DFT results

Formula, Space group, System, Functional, Result, experiment
aluminium arsenide, -, "(110) surface plane, 4.1 Å thin film", LAK, EA 3.52 eV, AlAs (F-43m): electron affinity = 3.5 eV (300 K)
B1 hafnium(III) nitride, -, "(110) surface plane, 11.3 Å thin film", DFT (LDA), work function 3.25 eV, HfN (Fm-3m): work function = 3.7 eV
beta-AlGaO3, -, "(100) surface plane, 15.7 Å thin film", DFT-PBE, calculated bandgap energy 2.67 eV, "AlGaO3 (alloy, R-3c): band gap = 6.45 eV (film, XPS energy-loss onset)"
SnGe, F-43m, "(110) surface, 6.6 Å film, hydrogen-capped", MACE-MPA-0 (machine-learned potential), surface energy γ relative to the bulk crystal and gas-phase H2 0.385 J m⁻², -